Relaxed structures from a DFT study of Ir on Nb's site in Nb2O5 (C2/c)

They can include metastable forms and reference structures, such as a clean host or a free molecule. Learned potentials proposed many of the starting structures, and made any amorphous part.

A periodic cell (IrNb47O120, charge +2, atomic moments summing to 1.8 μB), relaxed in r2SCAN:
168
Lattice="-12.7944 0 -0.0595 -3.5454 7.3394 -10.813 -3.5454 -7.3394 -10.813" pbc="T T T"
O -17.531 -0.256 -20.901
O -7.345 0.5 -20.239
O -10.227 -0.365 -19.641
O -12.757 0.291 -19.151
O -15.651 -0.271 -18.771
O -18.166 0.403 -18.357
O -11.738 -2.081 -18.247
Nb -9.945 -1.196 -17.571
Nb -6.4 -1.228 -17.555
O -8.158 -0.453 -17.585
Nb -16.283 1.272 -17.592
Nb -12.736 1.261 -17.613
O -14.526 2.014 -17.612
O -17.366 -2.073 -16.974
O -17.358 2.795 -16.988
O -10.964 0.36 -16.929
O -13.496 -0.273 -16.468
O -7.09 2.151 -16.45
O -7.106 -2.738 -16.421
O -16.328 0.278 -16.077
O -9.932 2.731 -16.055
O -9.926 -2.168 -16.034
O -12.455 -2.794 -15.553
O -12.452 2.089 -15.561
O -6.057 -0.356 -15.549
O -8.879 -4.436 -14.868
Nb -10.67 -3.711 -14.878
Nb -7.095 -3.726 -14.868
O -15.266 -1.987 -14.912
Nb -17.057 -1.271 -14.916
Nb -13.489 -1.247 -14.931
O -8.87 0.462 -14.88
Nb -10.651 1.197 -14.88
Nb -7.083 1.184 -14.894
O -15.265 2.898 -14.925
Nb -17.044 3.624 -14.929
Nb -13.476 3.624 -14.922
O -5.283 -2.812 -14.211
O -11.675 -0.358 -14.227
O -5.289 2.09 -14.223
O -11.699 4.551 -14.229
O -14.194 0.294 -13.764
O -14.241 5.185 -13.776
O -14.217 -4.639 -13.691
O -7.799 -2.165 -13.722
O -7.81 2.728 -13.735
O -17.054 -5.177 -13.389
O -17.05 -0.279 -13.388
O -17.053 4.61 -13.398
O -10.663 -2.717 -13.347
O -10.663 2.185 -13.35
O -13.185 -2.069 -12.877
O -13.185 2.83 -12.863
O -6.78 -4.532 -12.838
O -6.773 0.363 -12.848
O -6.783 5.247 -12.847
Nb -11.375 -6.088 -12.19
Nb -7.795 -6.077 -12.179
O -9.596 -5.364 -12.16
Nb -14.15 -3.571 -12.211
Nb -4.966 -3.634 -12.167
O -15.97 -2.936 -12.186
Nb -7.773 -1.182 -12.188
Nb -11.337 -1.136 -12.216
O -9.569 -0.439 -12.179
Nb -14.199 1.275 -12.226
Nb -4.975 1.272 -12.17
O -15.982 1.997 -12.225
Nb -11.388 3.734 -12.189
Nb -7.808 3.703 -12.195
O -9.597 4.438 -12.185
Nb -14.234 6.14 -12.243
Nb -4.986 6.147 -12.171
O -12.388 0.373 -11.555
O -12.434 -4.547 -11.525
O -5.993 -2.093 -11.515
O -6.001 2.808 -11.518
O -12.425 5.29 -11.499
O -14.911 -0.283 -11.068
O -8.517 -2.725 -11.031
O -8.52 2.171 -11.024
O -14.919 4.65 -11.032
O -8.52 7.058 -11.02
O -14.931 -5.23 -10.919
O -11.389 -2.158 -10.676
O -11.377 2.741 -10.663
O -11.435 -7.061 -10.633
O -4.923 -4.64 -10.638
O -4.967 0.284 -10.636
O -4.968 5.174 -10.628
O -13.915 -2.837 -10.163
O -13.891 2.087 -10.178
O -7.452 -5.249 -10.132
O -7.487 -0.357 -10.143
O -7.485 4.529 -10.144
Nb -5.652 -6.157 -9.477
O -10.29 -4.431 -9.498
Nb -12.049 -3.664 -9.526
Nb -8.491 -3.703 -9.496
O -3.902 -1.985 -9.467
Nb -14.92 -1.249 -9.526
Nb -5.686 -1.248 -9.465
O -10.299 0.464 -9.499
Nb -12.082 1.184 -9.502
Nb -8.508 1.186 -9.49
O -3.896 2.904 -9.464
Nb -14.905 3.619 -9.518
Nb -5.685 3.625 -9.468
Nb -12.029 6.044 -9.481
Nb -8.465 6.08 -9.485
O -10.275 5.343 -9.447
Ir -14.844 -6.108 -9.347
O -13.115 -5.272 -8.87
O -13.107 -0.365 -8.856
O -13.11 4.542 -8.853
O -6.704 -2.802 -8.82
O -6.71 2.087 -8.815
O -2.824 -4.646 -8.329
O -9.223 -2.167 -8.328
O -2.836 0.282 -8.303
O -9.229 2.724 -8.318
O -2.836 5.184 -8.301
O -12.084 -2.728 -7.967
O -12.087 2.173 -7.97
O -5.653 -5.168 -7.95
O -5.68 -0.274 -7.927
O -5.681 4.61 -7.931
O -14.607 -2.096 -7.479
O -14.607 2.819 -7.481
O -8.175 -4.528 -7.447
O -8.201 0.366 -7.442
Nb -6.409 -3.62 -6.773
O -4.602 -2.903 -6.793
Nb -12.792 -1.167 -6.808
Nb -9.222 -1.176 -6.796
O -11.009 -0.452 -6.805
Nb -6.405 1.27 -6.766
Nb -2.833 1.273 -6.768
O -4.617 1.993 -6.764
Nb -12.794 3.71 -6.799
Nb -9.224 3.712 -6.789
O -11.012 4.439 -6.797
Nb -2.828 -3.597 -6.722
O -13.826 0.364 -6.161
O -7.416 -2.078 -6.114
O -7.427 2.811 -6.106
O -9.937 -2.721 -5.634
O -3.555 -0.275 -5.602
O -9.953 2.189 -5.605
O -12.802 -2.169 -5.282
O -12.801 2.728 -5.268
O -6.399 0.289 -5.227
O -2.532 -2.822 -4.766
O -8.919 -0.348 -4.741
O -2.527 2.084 -4.721
O -5.334 -1.983 -4.073
Nb -7.118 -1.253 -4.073
Nb -3.549 -1.253 -4.068
O -11.731 0.453 -4.109
Nb -13.515 1.177 -4.109
Nb -9.949 1.186 -4.085
O -1.749 -0.368 -3.409
O -8.144 2.087 -3.394
O -4.267 0.282 -2.904
O -7.121 -0.281 -2.521
O -9.654 0.357 -2.021
O -12.46 -0.443 -1.408
O -2.453 0.357 -0.699

A periodic cell (IrNb47O120, charge -1, atomic moments summing to 0.9 μB), relaxed in r2SCAN with forces of up to 0.13 eV/Å left:
168
Lattice="-12.7944 0 -0.0595 -3.5454 7.3394 -10.813 -3.5454 -7.3394 -10.813" pbc="T T T"
O -17.44 -0.357 -20.989
O -7.408 0.496 -20.31
O -10.249 -0.384 -19.63
O -12.784 0.272 -19.116
O -15.643 -0.28 -18.756
O -11.757 -2.093 -18.255
O -18.154 0.375 -18.302
Nb -9.96 -1.18 -17.602
Nb -6.395 -1.196 -17.588
O -8.17 -0.455 -17.596
Nb -12.764 1.246 -17.576
Nb -16.319 1.276 -17.597
O -14.55 1.998 -17.582
O -17.376 -2.078 -16.977
O -17.367 2.803 -16.964
O -10.973 0.355 -16.921
O -7.099 -2.729 -16.422
O -13.487 -0.29 -16.396
O -7.1 2.159 -16.424
O -9.949 -2.18 -16.07
O -16.345 0.278 -16.075
O -9.942 2.708 -16.042
O -12.47 -2.832 -15.562
O -6.075 -0.362 -15.546
O -12.467 2.092 -15.534
O -8.875 -4.453 -14.903
Nb -10.664 -3.721 -14.898
Nb -7.098 -3.721 -14.884
O -15.293 -2.009 -14.924
Nb -17.071 -1.274 -14.924
Nb -13.5 -1.312 -14.869
O -8.886 0.454 -14.881
Nb -10.68 1.18 -14.862
Nb -7.102 1.175 -14.885
O -15.283 2.899 -14.9
Nb -17.068 3.623 -14.92
Nb -13.501 3.645 -14.877
O -5.296 -2.814 -14.222
O -11.698 -0.373 -14.231
O -5.298 2.079 -14.213
O -11.682 4.521 -14.221
O -14.189 -4.64 -13.748
O -7.82 -2.179 -13.725
O -14.222 0.257 -13.731
O -7.817 2.726 -13.723
O -14.194 5.166 -13.696
O -17.056 -5.171 -13.394
O -10.649 -2.749 -13.36
O -17.068 -0.288 -13.39
O -17.067 4.602 -13.382
O -10.662 2.16 -13.33
O -6.783 -4.534 -12.85
O -13.186 -2.133 -12.846
O -6.8 0.353 -12.839
O -13.183 2.798 -12.844
O -6.789 5.249 -12.836
Nb -11.371 -6.079 -12.194
Nb -7.8 -6.069 -12.176
O -9.581 -5.35 -12.2
Nb -4.983 -3.618 -12.166
O -15.996 -2.903 -12.214
Nb -11.446 -1.23 -12.201
Nb -7.847 -1.189 -12.19
O -9.629 -0.494 -12.21
Nb -14.213 1.253 -12.206
Nb -4.996 1.253 -12.169
O -16.002 1.976 -12.217
Nb -11.394 3.722 -12.174
Nb -7.815 3.705 -12.183
O -9.599 4.432 -12.18
Nb -4.99 6.148 -12.167
Nb -14.227 6.206 -12.17
Nb -14.262 -3.771 -12.118
O -12.352 -4.535 -11.531
O -6.012 -2.085 -11.517
O -12.41 0.35 -11.531
O -6.01 2.801 -11.518
O -12.411 5.257 -11.521
O -14.893 -5.205 -11.028
O -8.527 -2.733 -11.022
O -14.927 -0.288 -11.043
O -8.531 2.155 -11.029
O -14.938 4.614 -11.047
O -8.523 7.062 -11.022
O -11.353 -7.058 -10.658
O -4.971 -4.608 -10.641
O -11.366 -2.168 -10.637
O -4.979 0.271 -10.634
O -11.377 2.724 -10.647
O -4.977 5.166 -10.63
O -7.488 -5.256 -10.158
O -13.9 2.075 -10.165
O -13.889 -2.82 -10.147
O -7.505 -0.37 -10.146
O -7.502 4.525 -10.141
Nb -5.591 -6.205 -9.491
O -10.282 -4.449 -9.477
Nb -12.058 -3.709 -9.492
Nb -8.489 -3.742 -9.496
O -3.909 -2.001 -9.461
Nb -14.913 -1.283 -9.514
Nb -5.697 -1.28 -9.478
O -10.307 0.448 -9.489
Nb -12.091 1.169 -9.498
Nb -8.52 1.171 -9.492
O -3.912 2.899 -9.465
Nb -14.916 3.619 -9.525
Nb -5.699 3.621 -9.469
O -10.313 5.38 -9.493
Nb -12.121 6.098 -9.495
Nb -8.518 6.08 -9.486
Ir -14.808 -6.123 -9.342
O -13.047 -5.264 -8.853
O -6.714 -2.816 -8.82
O -13.113 -0.372 -8.842
O -6.719 2.074 -8.826
O -13.122 4.527 -8.843
O -2.811 -4.626 -8.315
O -9.232 -2.18 -8.32
O -2.841 0.271 -8.298
O -9.24 2.724 -8.338
O -2.854 5.174 -8.309
O -12.094 2.161 -7.965
O -5.673 -5.175 -7.945
O -12.077 -2.733 -7.942
O -5.691 -0.285 -7.948
O -5.685 4.594 -7.931
O -14.607 -2.087 -7.469
O -14.616 2.809 -7.472
O -8.213 -4.55 -7.436
O -8.209 0.355 -7.449
Nb -6.391 -3.681 -6.786
Nb -2.835 -3.63 -6.769
O -4.62 -2.91 -6.776
Nb -12.788 -1.19 -6.797
Nb -9.21 -1.204 -6.79
O -11.007 -0.469 -6.788
Nb -6.407 1.252 -6.778
Nb -2.832 1.258 -6.766
O -4.62 1.979 -6.775
Nb -12.807 3.712 -6.81
Nb -9.234 3.7 -6.798
O -11.02 4.43 -6.801
O -13.828 0.356 -6.153
O -7.426 -2.111 -6.124
O -7.43 2.796 -6.135
O -9.958 -2.723 -5.605
O -3.561 -0.283 -5.601
O -9.95 2.153 -5.647
O -12.799 -2.169 -5.256
O -12.808 2.722 -5.276
O -6.394 0.266 -5.246
O -2.53 -2.817 -4.736
O -8.914 -0.364 -4.736
O -2.529 2.077 -4.72
O -5.333 -1.996 -4.072
Nb -7.129 -1.274 -4.08
Nb -3.555 -1.268 -4.068
O -11.732 0.45 -4.109
Nb -13.517 1.175 -4.108
Nb -9.95 1.192 -4.093
O -1.746 -0.37 -3.4
O -8.126 2.069 -3.436
O -4.255 0.27 -2.897
O -7.104 -0.293 -2.545
O -9.628 0.364 -2.045
O -12.466 -0.446 -1.438
O -2.453 0.357 -0.696

A periodic cell (IrNb47O120, charge +1, atomic moments summing to 2.7 μB), relaxed in r2SCAN with forces of up to 0.15 eV/Å left:
168
Lattice="-12.7944 0 -0.0595 -3.5454 7.3394 -10.813 -3.5454 -7.3394 -10.813" pbc="T T T"
O -17.486 -0.302 -20.945
O -7.348 0.495 -20.264
O -10.231 -0.363 -19.638
O -12.765 0.283 -19.139
O -15.637 -0.263 -18.774
O -11.746 -2.081 -18.253
O -18.157 0.393 -18.34
Nb -9.945 -1.185 -17.581
Nb -6.384 -1.2 -17.572
O -8.156 -0.453 -17.587
Nb -16.302 1.27 -17.596
Nb -12.749 1.267 -17.606
O -14.542 2.01 -17.614
O -17.367 -2.071 -16.973
O -17.361 2.799 -16.986
O -10.965 0.363 -16.93
O -13.495 -0.274 -16.453
O -7.098 -2.725 -16.416
O -7.09 2.164 -16.432
O -16.332 0.279 -16.08
O -9.935 2.724 -16.055
O -9.939 -2.168 -16.047
O -12.465 -2.804 -15.556
O -12.459 2.088 -15.559
O -6.058 -0.353 -15.547
O -8.877 -4.438 -14.879
Nb -10.665 -3.713 -14.885
Nb -7.092 -3.719 -14.877
O -15.275 -1.991 -14.914
Nb -17.062 -1.273 -14.915
Nb -13.492 -1.26 -14.922
O -8.874 0.46 -14.884
Nb -10.659 1.191 -14.879
Nb -7.087 1.185 -14.89
O -15.272 2.899 -14.923
Nb -17.055 3.625 -14.925
Nb -13.487 3.631 -14.91
O -5.285 -2.812 -14.208
O -11.686 -0.36 -14.233
O -5.285 2.086 -14.219
O -11.692 4.542 -14.23
O -14.205 0.277 -13.752
O -14.214 -4.639 -13.702
O -7.804 -2.171 -13.718
O -7.808 2.724 -13.723
O -14.221 5.177 -13.742
O -17.049 -5.172 -13.389
O -10.66 -2.721 -13.352
O -17.05 -0.28 -13.389
O -17.051 4.611 -13.392
O -10.661 2.181 -13.349
O -13.186 -2.092 -12.866
O -13.182 2.816 -12.86
O -6.776 -4.534 -12.834
O -6.776 0.358 -12.844
O -6.781 5.249 -12.842
Nb -11.371 -6.088 -12.194
Nb -7.796 -6.075 -12.177
O -9.59 -5.355 -12.176
Nb -14.169 -3.611 -12.197
Nb -4.971 -3.635 -12.161
O -15.97 -2.933 -12.192
Nb -11.363 -1.166 -12.206
Nb -7.791 -1.183 -12.186
O -9.583 -0.454 -12.188
Nb -14.201 1.268 -12.221
Nb -4.976 1.269 -12.167
O -15.983 1.994 -12.22
Nb -11.387 3.73 -12.185
Nb -7.807 3.71 -12.189
O -9.596 4.44 -12.182
Nb -14.223 6.171 -12.217
Nb -4.983 6.151 -12.168
O -12.42 -4.549 -11.523
O -5.99 -2.092 -11.514
O -12.393 0.362 -11.55
O -6 2.81 -11.516
O -12.418 5.279 -11.512
O -14.911 -0.285 -11.057
O -14.933 -5.234 -10.961
O -8.513 -2.731 -11.024
O -8.521 2.169 -11.022
O -14.922 4.644 -11.033
O -8.519 7.062 -11.016
O -11.375 -2.171 -10.666
O -11.374 2.734 -10.66
O -11.394 -7.059 -10.648
O -4.939 -4.633 -10.634
O -4.967 0.281 -10.636
O -4.968 5.177 -10.627
O -13.899 -2.835 -10.162
O -13.892 2.087 -10.175
O -7.457 -5.257 -10.132
O -7.489 -0.363 -10.142
O -7.492 4.532 -10.141
Nb -5.635 -6.174 -9.474
O -10.292 -4.443 -9.498
Nb -12.057 -3.688 -9.518
Nb -8.492 -3.719 -9.494
O -3.9 -1.989 -9.462
Nb -14.912 -1.263 -9.521
Nb -5.686 -1.259 -9.468
O -10.3 0.456 -9.498
Nb -12.084 1.179 -9.499
Nb -8.512 1.182 -9.489
O -3.9 2.906 -9.466
Nb -14.909 3.622 -9.521
Nb -5.689 3.627 -9.468
O -10.301 5.361 -9.476
Nb -12.078 6.07 -9.489
Nb -8.499 6.077 -9.484
Ir -14.837 -6.121 -9.369
O -13.112 -5.278 -8.873
O -13.105 -0.366 -8.853
O -6.702 -2.81 -8.819
O -6.711 2.087 -8.817
O -13.116 4.543 -8.845
O -2.818 -4.619 -8.331
O -9.225 -2.18 -8.327
O -2.833 0.277 -8.299
O -9.235 2.724 -8.322
O -2.848 5.173 -8.291
O -5.661 -5.171 -7.95
O -12.081 -2.736 -7.97
O -12.082 2.173 -7.969
O -5.681 -0.275 -7.933
O -5.682 4.614 -7.934
O -14.599 -2.091 -7.475
O -14.604 2.814 -7.477
O -8.186 -4.535 -7.446
O -8.203 0.36 -7.443
Nb -6.393 -3.631 -6.775
Nb -2.82 -3.624 -6.762
O -4.599 -2.909 -6.78
Nb -12.797 -1.176 -6.802
Nb -9.221 -1.186 -6.799
O -11.009 -0.462 -6.804
Nb -6.403 1.267 -6.768
Nb -2.83 1.269 -6.767
O -4.616 1.993 -6.766
Nb -12.798 3.713 -6.802
Nb -9.227 3.713 -6.79
O -11.013 4.441 -6.797
O -13.821 0.363 -6.155
O -7.416 -2.089 -6.12
O -7.427 2.811 -6.114
O -9.943 -2.725 -5.628
O -3.55 -0.279 -5.604
O -9.951 2.177 -5.617
O -12.793 -2.173 -5.278
O -12.798 2.728 -5.27
O -6.398 0.281 -5.234
O -2.522 -2.817 -4.751
O -8.919 -0.361 -4.747
O -2.523 2.084 -4.719
O -5.33 -1.991 -4.076
Nb -7.116 -1.265 -4.076
Nb -3.544 -1.264 -4.074
O -11.727 0.453 -4.104
Nb -13.513 1.178 -4.106
Nb -9.943 1.178 -4.093
O -1.744 -0.366 -3.402
O -8.143 2.089 -3.41
O -4.259 0.275 -2.897
O -7.109 -0.279 -2.535
O -9.635 0.36 -2.042
O -12.456 -0.442 -1.416
O -2.446 0.361 -0.693

A periodic cell (IrNb47O120, charge +3, atomic moments summing to 0.9 μB), relaxed in r2SCAN with forces of up to 0.10 eV/Å left:
168
Lattice="-12.7944 0 -0.0595 -3.5454 7.3394 -10.813 -3.5454 -7.3394 -10.813" pbc="T T T"
O -17.555 -0.202 -20.848
O -7.341 0.529 -20.223
O -10.225 -0.365 -19.641
O -12.757 0.282 -19.158
O -15.668 -0.27 -18.79
O -18.166 0.406 -18.35
O -11.731 -2.084 -18.246
Nb -9.939 -1.207 -17.566
O -8.153 -0.459 -17.583
Nb -12.735 1.246 -17.617
Nb -16.276 1.261 -17.59
O -14.52 2.007 -17.62
Nb -6.403 -1.246 -17.543
O -17.363 -2.077 -16.973
O -17.358 2.786 -17.002
O -10.959 0.354 -16.931
O -13.494 -0.279 -16.475
O -7.087 2.14 -16.463
O -7.109 -2.751 -16.422
O -16.319 0.271 -16.075
O -9.928 2.728 -16.06
O -9.922 -2.174 -16.028
O -12.455 -2.797 -15.551
O -12.445 2.079 -15.569
O -6.051 -0.361 -15.549
O -8.882 -4.444 -14.861
Nb -10.673 -3.715 -14.874
Nb -7.098 -3.736 -14.864
O -15.263 -1.995 -14.912
Nb -17.055 -1.279 -14.914
Nb -13.491 -1.25 -14.934
O -8.863 0.457 -14.882
Nb -10.642 1.189 -14.885
Nb -7.076 1.18 -14.898
O -15.255 2.883 -14.93
Nb -17.022 3.618 -14.923
Nb -13.462 3.61 -14.934
O -5.283 -2.82 -14.209
O -11.67 -0.362 -14.228
O -5.283 2.092 -14.231
O -11.705 4.552 -14.232
O -14.19 0.293 -13.768
O -14.259 5.183 -13.807
O -14.221 -4.643 -13.689
O -7.797 -2.169 -13.722
O -7.803 2.727 -13.745
O -17.054 -5.179 -13.388
O -17.048 -0.282 -13.39
O -10.663 2.184 -13.357
O -17.039 4.61 -13.397
O -10.665 -2.721 -13.343
O -13.185 -2.068 -12.882
O -6.769 0.361 -12.854
O -13.186 2.833 -12.868
O -6.783 -4.537 -12.83
O -6.778 5.245 -12.847
Nb -14.226 6.116 -12.273
Nb -11.384 -6.09 -12.191
Nb -7.801 -6.076 -12.176
Nb -14.15 -3.561 -12.219
Nb -4.961 -3.632 -12.172
O -15.972 -2.929 -12.194
Nb -7.765 -1.182 -12.192
Nb -11.331 -1.128 -12.227
O -9.566 -0.439 -12.181
Nb -14.198 1.275 -12.231
Nb -4.97 1.269 -12.171
O -15.979 1.999 -12.23
Nb -11.382 3.725 -12.196
Nb -7.804 3.697 -12.201
O -9.595 4.435 -12.187
Nb -4.978 6.145 -12.169
O -9.605 -5.37 -12.146
O -12.386 0.373 -11.56
O -12.454 -4.555 -11.522
O -5.995 -2.099 -11.517
O -5.998 2.806 -11.522
O -12.425 5.294 -11.494
O -14.91 -0.286 -11.072
O -8.524 -2.727 -11.033
O -8.517 2.171 -11.027
O -14.906 4.674 -11.018
O -8.518 7.055 -11.018
O -14.973 -5.234 -10.914
O -11.394 -2.155 -10.678
O -11.376 2.741 -10.666
O -11.475 -7.064 -10.626
O -4.906 -4.645 -10.64
O -4.966 0.281 -10.637
O -4.966 5.175 -10.627
O -13.929 -2.852 -10.165
O -13.891 2.088 -10.182
O -7.453 -5.248 -10.129
O -7.487 -0.36 -10.146
O -7.478 4.526 -10.147
Nb -5.691 -6.139 -9.494
O -10.297 -4.437 -9.499
Nb -8.504 -3.684 -9.49
Nb -12.044 -3.647 -9.543
O -3.904 -1.989 -9.472
Nb -14.926 -1.247 -9.529
Nb -5.686 -1.247 -9.466
O -10.299 0.463 -9.502
Nb -12.082 1.18 -9.503
Nb -8.508 1.186 -9.493
O -3.89 2.904 -9.469
Nb -14.901 3.616 -9.514
Nb -5.681 3.619 -9.469
Nb -11.999 6.014 -9.489
Nb -8.446 6.074 -9.485
O -10.26 5.322 -9.436
Ir -14.865 -6.09 -9.323
O -13.141 -5.277 -8.872
O -13.108 -0.372 -8.858
O -13.102 4.537 -8.854
O -6.708 -2.806 -8.823
O -6.708 2.084 -8.815
O -2.806 -4.658 -8.325
O -9.228 -2.171 -8.325
O -2.836 0.279 -8.302
O -9.227 2.72 -8.317
O -2.827 5.189 -8.302
O -5.629 -5.166 -7.96
O -12.092 -2.735 -7.972
O -12.087 2.168 -7.971
O -5.681 -0.278 -7.925
O -5.677 4.608 -7.934
O -8.159 -4.541 -7.452
O -14.612 -2.1 -7.482
O -14.607 2.82 -7.484
O -8.201 0.361 -7.441
Nb -6.424 -3.621 -6.773
O -4.595 -2.914 -6.815
Nb -12.793 -1.167 -6.811
Nb -9.225 -1.171 -6.79
O -11.011 -0.455 -6.803
Nb -6.404 1.267 -6.765
Nb -2.832 1.273 -6.769
O -4.615 1.988 -6.762
Nb -12.789 3.706 -6.798
Nb -9.222 3.71 -6.789
O -11.01 4.44 -6.798
Nb -2.826 -3.557 -6.649
O -13.826 0.358 -6.163
O -7.414 -2.082 -6.114
O -7.428 2.806 -6.102
O -9.931 -2.732 -5.644
O -3.552 -0.282 -5.599
O -9.954 2.187 -5.604
O -12.811 -2.179 -5.289
O -12.798 2.723 -5.267
O -6.401 0.285 -5.225
O -2.536 -2.827 -4.762
O -8.921 -0.353 -4.742
O -2.527 2.078 -4.719
O -5.333 -1.985 -4.076
Nb -7.118 -1.249 -4.07
O -11.732 0.446 -4.106
Nb -13.513 1.176 -4.108
Nb -9.954 1.186 -4.084
Nb -3.559 -1.232 -4.049
O -1.748 -0.371 -3.406
O -8.148 2.08 -3.382
O -4.28 0.288 -2.908
O -7.123 -0.285 -2.512
O -9.659 0.349 -2.019
O -12.448 -0.444 -1.384
O -2.455 0.357 -0.706

A periodic cell (IrNb19O50, charge +4), relaxed in HSE06 with forces of up to 0.10 eV/Å left:
70
Lattice="6.3972 -7.3394 0.0298 -7.8231 -2.4465 5.3619 -4.9713 -7.3394 -5.4214" pbc="T T T"
Nb -0.91 -13.426 -4.092
Nb -3.539 -10.933 -4.033
O -5.194 -6.774 -3.991
Ir -3.583 -6.06 -3.853
O -1.736 -15.014 -3.354
O -1.702 -10.138 -3.373
O -4.219 -9.478 -2.864
O 2.178 -12.069 -2.84
O -0.695 -12.51 -2.595
O -7.152 -10.064 -2.604
O -0.76 -7.6 -2.608
O -3.217 -11.875 -2.06
O -3.291 -6.95 -2.076
O 3.148 -9.501 -2.02
Nb -4.19 -13.299 -1.364
O -6.031 -12.836 -1.351
Nb -1.393 -10.941 -1.371
O 0.424 -10.37 -1.369
Nb -7.88 -8.575 -1.403
O -6.067 -7.937 -1.367
Nb -1.389 -6.095 -1.374
Nb 2.177 -6.115 -1.387
O 0.372 -5.452 -1.35
Nb -4.296 -8.561 -1.315
Nb 2.225 -10.84 -1.072
O -2.556 -14.399 -0.674
O -8.868 -11.924 -0.697
O -2.423 -9.479 -0.726
O 3.951 -7.043 -0.686
O -2.452 -4.567 -0.701
O -4.932 -10.11 -0.196
O -4.937 -5.226 -0.201
O 1.46 -7.583 -0.09
O 1.476 -2.639 -0.106
O -5.005 -15.001 0.034
O -7.75 -14.512 0.069
O -1.486 -12.009 0.089
O -7.98 -9.574 0.089
O -1.476 -7.107 0.088
O -1.464 -2.214 0.117
O -3.994 -12.636 0.639
O -3.951 -7.722 0.618
O 2.472 -5.205 0.729
O -3.979 -2.79 0.653
O -10.54 -9.917 0.868
Nb -8.418 -11.112 1.318
Nb -4.875 -11.039 1.338
O -0.357 -9.264 1.33
Nb -2.139 -8.602 1.31
O -6.749 -6.825 1.3
Nb -4.923 -6.184 1.288
Nb -8.492 -6.137 1.259
O -6.703 -11.738 1.368
Nb 1.369 -8.491 1.428
O -0.313 -4.359 1.389
Nb -2.095 -3.742 1.355
O -3.172 -10.151 1.978
O -9.651 -7.721 1.966
O -3.173 -5.234 1.99
O -5.678 -9.542 2.502
O -5.707 -4.647 2.456
O 0.711 -7.081 2.628
O -2.173 -7.604 2.78
O -8.577 -5.173 2.751
O -4.656 -7.026 3.364
O -4.681 -2.138 3.362
Nb -5.649 -3.712 3.922
Nb -2.818 -10.993 4.036
Nb -2.86 -6.124 4.024
O -1.042 -10.352 4.074

A periodic cell (IrNb19O50, charge +4), relaxed in HSE06 with forces of up to 0.20 eV/Å left:
70
Lattice="6.3972 -7.3394 0.0298 -7.8231 -2.4465 5.3619 -4.9713 -7.3394 -5.4214" pbc="T T T"
Nb -0.942 -13.41 -4.099
O -5.208 -6.79 -4.06
Nb -3.547 -10.916 -4.037
Ir -3.529 -6.073 -3.814
O -1.739 -15.008 -3.357
O -1.708 -10.129 -3.379
O -4.228 -9.471 -2.857
O 2.186 -12.086 -2.844
O -0.707 -12.505 -2.6
O -7.157 -10.06 -2.599
O -0.754 -7.603 -2.599
O -3.22 -11.862 -2.068
O 3.149 -9.511 -2.016
O -3.28 -6.966 -2.048
Nb -4.195 -13.287 -1.374
O -6.036 -12.831 -1.359
Nb -1.394 -10.937 -1.373
O 0.424 -10.37 -1.369
Nb -7.882 -8.569 -1.403
O -6.067 -7.931 -1.374
Nb 2.178 -6.119 -1.392
Nb -4.299 -8.564 -1.303
Nb -1.371 -6.101 -1.349
O 0.381 -5.447 -1.346
Nb 2.221 -10.842 -1.063
O -2.562 -14.393 -0.683
O -8.869 -11.92 -0.698
O -2.428 -9.475 -0.719
O 3.949 -7.043 -0.685
O -2.454 -4.575 -0.698
O -4.94 -10.118 -0.189
O -4.933 -5.228 -0.204
O 1.461 -7.581 -0.09
O 1.469 -2.631 -0.11
O -4.996 -15.016 -0.011
O -7.755 -14.517 0.068
O -1.488 -12.005 0.078
O -7.981 -9.565 0.094
O -1.461 -7.108 0.11
O -1.468 -2.219 0.117
O -3.996 -12.645 0.63
O -3.952 -7.725 0.627
O 2.45 -5.196 0.717
O -3.981 -2.788 0.658
O -10.518 -9.924 0.877
Nb -8.416 -11.11 1.318
Nb -4.878 -11.05 1.34
O -0.357 -9.268 1.333
Nb -2.14 -8.61 1.321
O -6.747 -6.822 1.293
Nb -4.922 -6.184 1.29
Nb -8.492 -6.137 1.255
O -6.704 -11.745 1.368
Nb 1.366 -8.488 1.431
O -0.317 -4.352 1.391
Nb -2.097 -3.739 1.36
O -3.172 -10.159 1.982
O -9.618 -7.713 1.978
O -3.173 -5.235 1.994
O -5.674 -9.552 2.501
O -5.704 -4.643 2.452
O 0.712 -7.073 2.619
O -8.575 -5.17 2.746
O -2.175 -7.609 2.787
O -4.656 -7.025 3.365
O -4.682 -2.134 3.359
Nb -5.647 -3.706 3.92
Nb -2.818 -10.995 4.037
Nb -2.862 -6.126 4.027
O -1.043 -10.354 4.072
